zircon-type neodymium orthovanadate by HSE06 (remark: 4f levels left out) => calculated band-gap energy 4.61 eV [observed: optical gap = 3.72 eV (zircon, single crystal, 298 K, direct, from Urbach-edge fit, optical absorption)]
ordered GaSb0.125P0.875 (space group F-43m, cubic) by HSE06 => calculated band-gap energy 1.55 eV
Ba2La3Si7 (space group Cmcm, orthorhombic) by r²SCAN => atomic volume 25.6 Å^3/atom
Ba2TiO4 (space group I4/mmm) by r2SCAN+rVV10 => atomic volume 15.1 Å^3/atom [observed: Ba2TiO4 (P21/c): volume = 17.61 Å³/atom (diffraction)]
Ca3Ga4 (space group Immm, orthorhombic) by r²SCAN => ρ 3.83 g/cm3, decomposition energy ΔEd (compound minus competing phases) 12 meV per atom, crystal binding energy relative to isolated atoms 3.07 eV atom⁻¹, DOS at EF 0.53 per eV per atom
In31S32Te16Zr (space group Cm, monoclinic) by r2SCAN+rVV10 => ρ 4.50 g/cm3, decomposition energy ΔEd (compound minus competing phases) 66 meV per atom, crystal binding energy relative to isolated atoms 3.46 eV atom⁻¹
Au5Sn2 (space group C2/c, monoclinic) by r²SCAN => formation enthalpy -0.04 eV atom⁻¹
LiPb3 (space group I4/mmm, tetragonal) by r²SCAN => ρ 9.34 g/cm3, decomposition energy ΔEd (compound minus competing phases) 21 meV per atom, crystal binding energy relative to isolated atoms 2.65 eV atom⁻¹, DOS at EF 0.40 per eV per atom
As2Mg2Zn (space group P3m1, trigonal) by r²SCAN => ρ 4.37 g/cm3, decomposition energy ΔEd (compound minus competing phases) 9 meV per atom
Lu3Ge4 (space group Cmcm), (001) surface by r²SCAN (remark: perhaps lowered by a distortion) => surface formation energy 1.03 J m-2
Cs2GdI6Na (space group Fm-3m, cubic) by HSE06 => calculated band-gap energy 3.98 eV
Sc3SiS2 (space group Immm) by r²SCAN => equilibrium crystal shape (ECS) elongation 1.02, Wulff shape flatness 1, Wulff-shape surface energy Σγ_hkl A_hkl/ΣA_hkl 0.75 J m-2, ΔEf (5 nm particle) -1.573 eV atom⁻¹, Wulff crystal sphericity 0.81
pseudobrookite O5Sc2Ti by r2SCAN+U => formation enthalpy -3.70 eV atom⁻¹
InS3Si (space group P-31m, trigonal) by G0W0 from r2SCAN => calculated G₀W₀ gap 2.27 eV
ordered Mg0.75Zn0.25S (space group Pmn2_1, orthorhombic) by r²SCAN => K0 64 GPa
WCoSi (space group Pnma), (112) surface by the study of adsorption in HSE06 (starting from r2SCAN's structures) => Ead of O using HSE06 -1.529 eV
N4Sr4U (space group C2/m, monoclinic) by r2SCAN+rVV10 => sliding barrier ΔE_slide 1.73 meV/Å², interlayer slip barrier (harder-to-shear interface if there are two) 1.73 meV/Å²
Ba2CoF20Zr3 (space group P1, triclinic) by r²SCAN => formation enthalpy -3.66 eV atom⁻¹
C16Co15O48Zn (space group R-3, rhombohedral) by r2SCAN+U => calculated band-gap energy 3.22 eV
Cs2S4Zn3 (space group Ibam, orthorhombic) by HSE06 => calculated direct gap Eg^dir 3.99 eV, calculated Eg (with SOC) 3.95 eV
C4CoSc3 (space group Immm, orthorhombic), (110) slab by r2SCAN+rVV10 => surface formation energy 2.14 J m-2
HgLa12Ni6 (space group Im-3, cubic) by r2SCAN+rVV10 => calculated band-gap energy 0.00 eV
CdCu2GeS3Se (space group Cm, monoclinic), Mg interstitial by the study of a defect (r2SCAN, against HSE06's band edges) => ΔHf of the defect at EF = E_VBM + Eg/2 in its most favorable growth limit 3.10 eV, formation energy of the interstitial with the Fermi level at midgap, referenced to the pure element 0.23 eV
LiTiO(AsO4) (space group Pnma) by r2SCAN+rVV10 => magnetization M 0.00 μB/atom